Simulation summary

When Cu$_2$MnGeS$_4$ (#121) is calculated with rVV10, the volume is 19.6 Å³/atom.

When RbCuC2 (P4/mmm) is calculated with DFT (r2SCAN), the volume is 24.9 Å³/atom. Experimentally, it has a volume of 24.47 Å³/atom (diffraction).

We ran MACE-MPA-0 (machine-learned potential) on InScGe$_2$O$_7$ (#12) and found that its volume is 13.2 Å³/atom.

When NaYCo$_4$O$_8$ (#216) (-1% biaxial strain in the (001) plane) is calculated with DFT (r2SCAN), the volume is 10.4 Å³/atom.

We ran PET-OMat-S (machine-learned potential) on D019 WCo3 (P63/mmc) (+1.2% biaxial strain in the (0001) plane) and found that its volume is 11.7 Å³/atom. In the lab, unstrained WCo3 (P63/mmc) shows a volume of 11.69 Å³/atom (diffraction).

We ran DFT-PBEsol on LuScH₄F₂ (I4/mmm) and found that its volume is 16.3 Å³/atom.

We ran DFT (r2SCAN) on ordered Na$_{0.5}$Li$_{0.5}$ScS$_2$ (#156) (at 8 GPa) and found that its volume is 17.3 Å³/atom.

When PbSi$_5$ (#42) is calculated with DFT (r2SCAN), the volume is 24.1 Å³/atom.